DFT results

Calculations on Zn4SiGe3N8 (P1) with GGA-PBE yield an average high-frequency dielectric constant of 5.660 and a n∞ (orientational average) of 2.379. Calculations on the point defect V(Ge)⁰ (site 2 of 2) in Ge3N4 (P31c, trigonal) (28-atom host supercell) with r²SCAN yield a net magnetic moment of the simulation cell (spin only) of 4 μB. With GGA-PBE, we obtain for Sr substituting for La in LaPd2Ge2 (I4/mmm) (1 in 5) a density of states within about 0.4 eV of the Fermi energy of 0.603 states/eV per atom. With PBE+rVV10L, we obtain for a 2D sheet of YMoSe3 (P3m1, trigonal) (2-layer stack) a total magnetic moment per atom of 0.2 μB per atom. With r²SCAN, we obtain for Cd2HF3 (Pn-3m, cubic) a mean atomic volume of 13 Å3/atom. Calculations on the (010) face of ordered Cd0.5Zn0.5Se (Pmc21, orthorhombic) (film 21.6 angstroms in thickness) with LDA yield an electron affinity (EA) of 4.6 eV. Experimentally, undoped GaAs (zincblende, F-43m) has a band gap of 1.42 eV (300 K, spectroscopic ellipsometry). With PBE+U, we obtain for the point defect B(Ga) in zinc-blende GaAs (1 of 16 replaced) a calculated largest Eg near the Fermi energy of 0.560 eV and a calculated HOMO-LUMO gap of 0.560 eV. With GGA-PBE, we obtain for the (001) surface of RbLiF2 (C2/c) (7.7 Å film) an E_vac − E_VBM of 6.0 eV. Calculations on the point defect V(Mg)⁰ (site 3 of 4) in ordered MgSe0.25Te0.75 (P3m1, trigonal) ((0001) biaxial strain ε = -1% (indexed on the ordered crystal's axes), 32 atoms per cell) with r²SCAN (remark: doubtful: the moment doesn't fit the electron count, so bands are partly filled on this k-mesh) yield a net magnetic moment of the simulation cell (spin only) of 1.777 μB and a highest spin magnetic moment among all atomic sites of 0.287 μB. Calculations on Pb substituting for In in Sc2InAlN4 (P2/m) (1 in 4) with GGA-PBE yield a cell length a of 5.433 Å, a lattice parameter b of 3.200 Å, a cell parameter along the c axis of 5.541 Å, an average of the 6 shortest interatomic distances from the doping site of 2.343 Å and an atomic volume change ΔΩ/Ω0 of 1.732 %. With r2SCAN+D3(BJ), we obtain for a sheet of Pt4SeS7 (P3m1) (2 layers) a cleaving energy of 0.4 J/m^2. With PBE+D3, we obtain for the point defect Au(Hg) in ordered Hg0.5Zn0.5S0.5Se0.5 (R3m, rhombohedral) (ε_biaxial = +3%, strain plane (0001) in the ordered-cell basis, Au doping level 25%) a calculated HOMO-LUMO gap of 0.000 eV. Calculations on ZnNi2O4 spinel with GGA-PBEsol yield a density of states within about 0.4 eV of the Fermi energy of 0.537 states/eV per atom, a spin polarisation near the Fermi level of 81.13 % and a highest spin magnetic moment among all atomic sites of 0.748 μB. With GGA-PBEsol, we obtain for ordered Y3In0.5Al0.5N4 (C2/m, monoclinic) a cell length a of 21.68 Å, a lattice parameter b of 3.383 Å and a cell parameter along the c axis of 5.842 Å. Calculations on ordered CuIn0.5Al0.5O2 (Pnnm, orthorhombic) with r²SCAN (remark: doubtful) yield a hole eff. mass (directional harmonic avg.) of 3.259 mₑ. Calculations on a 2D sheet of CdI2-type HfS2 (layer count 1) with SevenNet-l3i5+D3(BJ) (machine-learned potential) yield a cleaving energy of 0.4 J/m^2. With rVV10, we obtain for a sheet of Cd2AsPSe6 (R3) (2 layers) a cleaving energy of 0.4 J/m^2. Calculations on a neutral Ge vacancy in PbGe (F-43m) (32-atom cell, Ge-rich) with GGA-PBE yield an E_form of 0.7 eV. With r²SCAN, we obtain for ordered Si1.5Ge1.5N4 (R3, rhombohedral) a calculated largest Eg near the Fermi energy of 3.573 eV and a calculated HOMO-LUMO gap of 3.573 eV. With HSE, we obtain for a 2D sheet of ScSbSe2Te (R3m, rhombohedral) (3-layer stack) (remark: doubtful) a work function Φ of 6.3 eV. Calculations on the point defect V(Cs)⁰ in Cs2AgBiF6 (Fm-3m, cubic) (30-atom simulation cell, with respect to the elemental phases) with MACE-MPA-0 (machine-learned potential) yield an E_form of 3.7 eV. In experiments on Bi2S1.5Te1.5 (alloy, R-3m), the band gap is 0.2 eV (ARPES at 10-80 K). With GGA-PBEsol, we obtain for ordered Bi2S1.5Te1.5 (Cm, monoclinic) a calculated E_gap of 0.5 eV. With GGA-PBEsol, we obtain for the point defect V(Zr)⁰ in t-ZrO2 (in the oxygen-rich limit, using a cell of 24 atoms) an E_form of 6.1 eV. Calculations on the point defect H(i)⁰ in NaCl-type YSe (in the yttrium-rich limit, using a cell of 32 atoms) with PET-MAD-S 1.6 (machine-learned potential) yield an E_form of 0.0 eV. With GGA-PBEsol, we obtain for the point defect Bi(Se) (site 3 of 5) in TeSe5 (P1, triclinic) (1 of 25 replaced) a cell length a of 4.111 Å, a lattice parameter b of 6.677 Å, a cell parameter along the c axis of 6.720 Å and an atomic volume change ΔΩ/Ω0 of 1.085 %. Calculations on the (110) face of B2 RuAl (film 8.4 angstroms in thickness) with GGA-PBEsol yield a work function Φ of 4.8 eV. With HSE, we obtain for ordered Cd0.75Zn0.25S0.5Se0.5 (Cm, monoclinic) a calculated direct band gap of 2.045 eV. With GGA-PBE, we obtain for the point defect N(O) (1-fold site) in CoSO4 (Cmcm, orthorhombic) (1 of 24 replaced) a cell length a of 5.259 Å, a lattice parameter b of 8.002 Å, a cell parameter along the c axis of 6.610 Å, a mean shortest interatomic distance from the doping site of 1.573 Å and an atomic volume change ΔΩ/Ω0 of -0.393 %. Calculations on the point defect V(Ni)⁰ in FeNiP (P-62m, hexagonal) (27-atom host supercell) with GGA-PBEsol yield a density of states within about 0.4 eV of the Fermi energy of 0.652 states/eV per atom, a spin polarisation near the Fermi level of -47.89 %, a net magnetic moment of the simulation cell (spin only) of 10.71 μB and a highest spin magnetic moment among all atomic sites of 1.429 μB. With GGA-PBE, we obtain for the (100) face of NiFe (C2/m, monoclinic) (film 16.4 angstroms in thickness) a density of states within about 0.2 eV of the Fermi energy of 0.994 states/eV per atom, a spin polarisation near the Fermi level of -66.78 % and a highest spin magnetic moment among all atomic sites of 2.826 μB. Calculations on ordered Cd0.75Zn0.25Cl2 (C2/m, monoclinic) with MACE-MPA-0+D3(BJ) (machine-learned potential) yield a mean atomic volume of 24 Å3/atom. Calculations on Sb6STe8 (P-1, triclinic) with PBEsol0 yield a calculated largest Eg near the Fermi energy of 0.696 eV and a calculated HOMO-LUMO gap of 0.696 eV.